DFT results

Pb2Hg2MgS5 (Imm2, No. 44) | PBEsol+D3(BJ) | volume per atom: 28 Å3/atom
ZnLaGe2Si (I4mm, No. 107) | MACE-MPA-0 (machine-learned potential) | lowest zone-centre optic mode frequency (negative when imaginary): 49.12 cm-1
NaNCO (R3m, No. 160), at 10 GPa | r²SCAN | harmonic mean of the directional hole effective masses: 1.781 m₀
Sc2CuAgSn2S6 (Cm) | r²SCAN | harmonic mean of the directional hole effective masses: 0.615 m₀ | highest zone-center phonon frequency of the computed cell: 353.9 cm-1
IrAgS2 (R3m, No. 160) | PET-OMat-S (machine-learned potential) | volume per atom: 18 Å3/atom
CaB2Te4 (Cccm) | r²SCAN+rVV10 | formation energy from the elements: -0.3 eV/atom
VMnAl2 (F-43m), -3% uniaxial strain along [110] | HSE06 | mass density: 5.318 g/cm³ | average nearest-neighbour interatomic distance: 2.473 Å | shortest V–neighbor distance in the first coordination shell: 2.422 Å | maximum first-shell V–neighbour separation r_max: 2.644 Å | mean transverse strain ε_trans: 1.515 %
HfSiO4 (I4_1/a, No. 88), on the lattice of HfGeO4 | BLYP | calculated smallest direct gap: 4.435 eV
HfTi2SiC4 (P3m1), +0.8% biaxial strain in the (0001) plane | PET-OMat-S+D3(BJ) (machine-learned potential) | elastic strain energy: 0.729 meV per atom | average in-plane normal stress (+ tensile, − compressive): 1.104 GPa
Pb3Si5 (I-42m, No. 121) | r²SCAN | formation energy from the elements: 0.3 eV/atom
TaZrSi (I4/mmm) | r²SCAN+rVV10 | volume per atom: 17 Å3/atom
Co2N (Pnnm, No. 58) | PBEsol (remark: without LO-TO splitting) | maximum zone-center phonon frequency (no LO-TO splitting): 632 cm-1
CaNi2As2 (P-3m1) | r²SCAN | phonon-limited in-plane resistivity ρab at 300 K: 14.27 micro-ohm cm | phonon contribution to the c-axis resistivity at 300 K: 37.53 micro-ohm cm | λ: 0.372 | electron MFP at 300 K: 7.350 nm
InAlMgS4 (P222, No. 16) | LDA (remark: doubtful: it includes the strain energy of another functional's geometry) | mixing energy relative to MgIn2S4 and MgAl2S4 in the P-42m structure: -4.224 meV per atom
ordered In0.5Ga0.5N (R3m, No. 160), +2% biaxial strain in the (0001) plane | PET-OMAD-S (machine-learned potential) | elastic strain energy: 9.337 meV per atom | average in-plane normal stress (+ tensile, − compressive): 5.423 GPa
In2CaO4 (Cmcm, No. 63), +1.5% biaxial strain in the (100) plane | SevenNet-l3i5+D3(BJ) (machine-learned potential) | volume per atom: 13 Å3/atom
Cu2CdSiS2TeSe (P1) | HSE06 | formation energy from the elements: -0.5 eV/atom
Hg2Zn2SeTe3 (P3m1, No. 156) | PET-MAD-S 1.6 (machine-learned potential) | lowest zone-centre optic mode frequency (negative when imaginary): 18.74 cm-1
B2NP (P3m1, No. 156) | PET-OMAD-S (machine-learned potential) | isotropic shear modulus μ (Hill approximation): 161.4 GPa | polycrystalline Young's modulus (Hill): 386.8 GPa | elastic tensor component C11: 378.5 GPa | elastic tensor component C12: 83.32 GPa | elastic tensor component C13: 108.8 GPa | elastic tensor component C33: 618.4 GPa
Mg3SrSi2 (Pn-3m, No. 224) | PET-OMat-S (machine-learned potential) | volume per atom: 26 Å3/atom
AlGa2InP4 (P3m1, No. 156), on the lattice of InGa2AlAs4 | PET-MAD-S 1.6 (machine-learned potential) (remark: without LO-TO splitting) | maximum zone-center phonon frequency (no LO-TO splitting): 396 cm-1
RuGaGe (F-43m) | PET-OMat-S (machine-learned potential) | volume per atom: 17 Å3/atom
AgScSr2O4 (P4/mmm, No. 123) | PBEsol | electron effective mass m*: 1.07 m₀
ZnMgHgS2Se (Pm, No. 6) | vdW-DF3-opt1 | mixing energy relative to HgZn2S2Se and HgMg2S2Se in the R3m structure: 6.468 meV per atom
HgGa2S2Se2 (C2), at 2 GPa | r²SCAN | static relative permittivity: 12
Mg2Si (Fm-3m, No. 225), -1% biaxial strain in the (111) plane | r²SCAN | volume per atom: 21 Å3/atom; vs observed: unstrained Mg2Si (Fm-3m): volume = 21.22 Å³/atom (diffraction)
MgZrSiO5 (Cc) | r²SCAN | lowest zone-centre optic mode frequency (negative when imaginary): 100.6 cm-1 | average high-frequency dielectric constant: 3.286 | static refractive index n(0) averaged over directions: 1.813
Al2Ga3TlAs6 (P3m1, No. 156) | GFN1-xTB (tight binding) (remark: without LO-TO splitting) | maximum zone-center phonon frequency (no LO-TO splitting): 338 cm-1
AuPS2 (Cm, No. 8), +0.8% uniaxial strain along [001] | HSE06+D3 | lowest zone-centre optic mode frequency (negative when imaginary): 93.42 cm-1
SnInSb (P6_3mc, No. 186) | r²SCAN (remark: without LO-TO splitting) | maximum zone-center phonon frequency (no LO-TO splitting): 135 cm-1
LuCuO2 (R-3m) | PBEsol | electron effective mass m*: 0.65 m₀
Zn5HgS4Te2 (R3, No. 146), +4.5% shear strain between [11-20] and [0001] | HSE06 | average nearest-neighbour interatomic distance: 2.415 Å | shortest Zn–neighbor distance in the first coordination shell: 2.325 Å | maximum first-shell Zn–neighbour separation r_max: 2.668 Å